First-principles data

Calculations on KRbIn₂As₂O (Cm) (+1.5% shear strain between [010] and [100]) with PET-MAD-S 1.6 (machine-learned potential) (remark: without LO-TO splitting) yield a highest phonon wavenumber at q = 0 (without LO–TO splitting) of 583 cm-1. Calculations on Pt₂AgGa₂ (P3̄m1) with HISS (remark: without LO-TO splitting) yield a highest phonon wavenumber at q = 0 (without LO–TO splitting) of 215 cm-1. Calculations on Rb₂ZnF₆ (Fm3̄m) with DFT (r2SCAN) (remark: without LO-TO splitting) yield a highest phonon wavenumber at q = 0 (without LO–TO splitting) of 498 cm-1. Calculations on BiSbTe₂Br₂ (Pm) with rVV10 (remark: without LO-TO splitting) yield a highest phonon wavenumber at q = 0 (without LO–TO splitting) of 167 cm-1. With hybrid DFT (HSE06), we obtain for Ti₂TaBi (P4/mmm) (remark: without LO-TO splitting) a highest phonon wavenumber at q = 0 (without LO–TO splitting) of 252 cm-1. With DFT (PBEsol), we obtain for Be3Zn5S8 (P3m1) (remark: without LO-TO splitting) a highest phonon wavenumber at q = 0 (without LO–TO splitting) of 622 cm-1. With optB86b-vdW, we obtain for rock-salt indium(III) phosphide (remark: without LO-TO splitting) a highest phonon wavenumber at q = 0 (without LO–TO splitting) of 164 cm-1. When InP (zincblende, F-43m) is measured, the highest zone-centre phonon is 308.2 cm⁻¹ (4.2 K, quoted from earlier work). With MACE-MPA-0 (machine-learned potential), we obtain for Sc₂HfAlN (P4/mmm) (remark: without LO-TO splitting) a highest phonon wavenumber at q = 0 (without LO–TO splitting) of 443 cm-1. Calculations on Mo₂TiTe₆ (C2/m) with rVV10 (remark: without LO-TO splitting) yield a highest phonon wavenumber at q = 0 (without LO–TO splitting) of 254 cm-1. With DFT (PBEsol), we obtain for monoclinic silver(I) carbonate (+0.75% biaxial strain in the (010) plane) (remark: without LO-TO splitting) a highest phonon wavenumber at q = 0 (without LO–TO splitting) of 1496 cm-1. With PET-OMat-S+D3(BJ) (machine-learned potential), we obtain for β-selenium(IV) oxide (remark: without LO-TO splitting) a highest phonon wavenumber at q = 0 (without LO–TO splitting) of 885 cm-1. Calculations on Ga₃B₄P₇ (I4̄m2) (at 1.5 GPa) with hybrid DFT (HSE06) (remark: without LO-TO splitting) yield a highest phonon wavenumber at q = 0 (without LO–TO splitting) of 746 cm-1. Calculations on L10 VPt (+1% biaxial strain in the (001) plane) with DFT (r2SCAN) (remark: without LO-TO splitting) yield a highest phonon wavenumber at q = 0 (without LO–TO splitting) of 226 cm-1. Calculations on zinc-blende CdS (F-43m) with DFT (PBEsol) (remark: without LO-TO splitting) yield a highest phonon wavenumber at q = 0 (without LO–TO splitting) of 235 cm-1. In the lab, CdS (F-43m) shows a highest zone-centre phonon of 246 cm⁻¹ (film, 4.1 nm, 100 K, in situ resonant Raman). With DFT-LDA, we obtain for Ta2CrCu (Fm-3m) (remark: without LO-TO splitting) a highest phonon wavenumber at q = 0 (without LO–TO splitting) of 241 cm-1. With DFT (r2SCAN), we obtain for Ta₂NbCN₂ (Pm) (+3% shear strain between [100] and [010]) (remark: without LO-TO splitting) a highest phonon wavenumber at q = 0 (without LO–TO splitting) of 734 cm-1. Calculations on Sr4SbTe2Cl (I4/mmm) (-1.2% biaxial strain in the (100) plane) with DFT (r2SCAN) (remark: without LO-TO splitting) yield a highest phonon wavenumber at q = 0 (without LO–TO splitting) of 148 cm-1. Calculations on ZrPtSi (Pnma) with DFT (PBEsol) (remark: without LO-TO splitting) yield a highest phonon wavenumber at q = 0 (without LO–TO splitting) of 388 cm-1. Calculations on cubic antiperovskite Sr₃GeO (Pm3̄m) with DFT (PBEsol) (remark: without LO-TO splitting) yield a highest phonon wavenumber at q = 0 (without LO–TO splitting) of 278 cm-1. Calculations on TaVGe₂Si₂ (Amm2) with PET-MAD-S 1.6 (machine-learned potential) (remark: without LO-TO splitting) yield a highest phonon wavenumber at q = 0 (without LO–TO splitting) of 317 cm-1. With MACE-MPA-0 (machine-learned potential), we obtain for Nb₅Ag (Cmmm) (remark: without LO-TO splitting) a highest phonon wavenumber at q = 0 (without LO–TO splitting) of 197 cm-1. Calculations on Ti₆PdPt (Pm3̄) (+1.5% biaxial strain in the (110) plane) with PET-OMat-S (machine-learned potential) (remark: without LO-TO splitting) yield a highest phonon wavenumber at q = 0 (without LO–TO splitting) of 314 cm-1. Calculations on InB₃N₃As (R3m) with DFT (PBEsol) (remark: without LO-TO splitting) yield a highest phonon wavenumber at q = 0 (without LO–TO splitting) of 1226 cm-1. Calculations on Ti₂CdN (Cmcm) (on the lattice of Zr2CdN) with DFT (r2SCAN) (remark: without LO-TO splitting) yield a highest phonon wavenumber at q = 0 (without LO–TO splitting) of 471 cm-1. Calculations on Rb₂ZnH₄ (I4/mmm) with PET-MAD-S 1.6 (machine-learned potential) (remark: without LO-TO splitting) yield a highest phonon wavenumber at q = 0 (without LO–TO splitting) of 1117 cm-1. With PET-MAD-S 1.6 (machine-learned potential), we obtain for RuPt (Pm3̄m) (on the lattice of RuAl) (remark: without LO-TO splitting) a highest phonon wavenumber at q = 0 (without LO–TO splitting) of 216 cm-1. With AM05, we obtain for B2 CoZr (Pm3̄m) (remark: not the ground state; without LO-TO splitting) a highest phonon wavenumber at q = 0 (without LO–TO splitting) of 184 cm-1. With hybrid DFT (HSE06), we obtain for Na4BaSb2 (R-3m) (on the lattice of Na4BaAs2) (remark: without LO-TO splitting) a highest phonon wavenumber at q = 0 (without LO–TO splitting) of 249 cm-1. With DFT (PBEsol), we obtain for CrIr₃ (Pm3̄m) (+0.75% biaxial strain in the (110) plane) (remark: without LO-TO splitting) a highest phonon wavenumber at q = 0 (without LO–TO splitting) of 187 cm-1. Calculations on TiTaCu (P4/nmm) (at 9 GPa) with DFT (PBEsol) (remark: without LO-TO splitting) yield a highest phonon wavenumber at q = 0 (without LO–TO splitting) of 281 cm-1. Calculations on Li₂AuInCl₆ (R3) with MACE-MPA-0 (machine-learned potential) (remark: without LO-TO splitting) yield a highest phonon wavenumber at q = 0 (without LO–TO splitting) of 305 cm-1. Calculations on BaPdPbSi₂ (I4mm) with hybrid DFT (HSE06) (remark: without LO-TO splitting) yield a highest phonon wavenumber at q = 0 (without LO–TO splitting) of 261 cm-1.